Task: estimate the r²SCAN result for a (10-11) slab of Pt-Cu compound PtCu (space group R-3m, no. 166) (film 6.9 angstroms in thickness) (remark: doubtful: it includes the strain energy of another functional's geometry).
Answer: surface energy per unit area 1.88 J m⁻²

Task: estimate the PBE0 result for KCl (potassium chloride) (space group Immm, no. 71) (-1% biaxial strain in the (110) plane).
Answer: calculated maximum bandgap in the neighbourhood of the Fermi energy 7.407 eV and calculated HOMO-LUMO gap 7.407 eV
In the lab, unstrained KCl (NaCl structure, Fm-3m) shows a band gap of 8.5 eV (approximate value).

Task: estimate the GGA-PBEsol result for a (010)-oriented slab of PtNiSi2 (platinum nickel silicide) (about 12 Å thick, orientation given in the ordered crystal's axes, with palladium in place of the outermost platinum).
Answer: work function 4.42 eV

Q: What does RPBE give for As substituting for Se (As_Se) in MgZnSSe (space group Pmm2, no. 25) (substituted fraction x = 1/8)?
A: The net magnetic moment of the simulation cell (spin only) is 1 μ_B and the maximum spin magnetic moment on a single atom is 0.570 μ_B.

Q: What does PBE+D3 give for monoclinic KO3Cl?
A: The atomic volume is 18.1 Å³/atom.
In the lab, it shows a volume of 17.05 Å³/atom (diffraction).

Task: estimate the GGA-PBEsol result for the (110) surface of HfTiC2 (space group P4/mmm) (8.9 Å film).
Answer: work function 4.11 eV

Q: What does PBEsol+D3 give for a neutral vacant Zn site (Va_Zn) in ZnSiO3 (space group R32, no. 155) (simulation box of 40 atoms) (remark: doubtful)?
A: The net magnetic moment of the simulation cell (spin only) is 1.925 μ_B.

Q: What does GGA-PBEsol give for the (010) surface of Fe3Co (space group Cmmm) (7.9 Å film)?
A: The magnetic moment per atom is 2.36 μB/atom.

Task: estimate the GGA-PBEsol result for a (001) slab of C49-TiSi2 (film 3.6 angstroms in thickness).
Answer: nearest-neighbor distance averaged over all atoms 2.440 angstrom, height difference between the highest and lowest nuclei in the film 1.972 angstrom and minimum atomic pair distance r_min 2.360 angstrom

Task: estimate the r²SCAN+D3(BJ) result for a 2D slab of NbMoSe4 (niobium molybdenum selenide) (space group Cm, no. 8) (layer number N = 1).
Answer: work function 5.65 eV

Task: estimate the EAM (force field) result for Mo3W (space group Fm-3m).
Answer: mixing enthalpy (reference states: Mo and W, both in space group Im-3m) 1.707 meV atom⁻¹

Task: estimate the PBE+D4 result for Se2S (space group C2) (remark: doubtful: the cell and its end members may not have kept one structure).
Answer: mixing enthalpy (reference states: S and Se, both in space group P3121) 26.91 meV atom⁻¹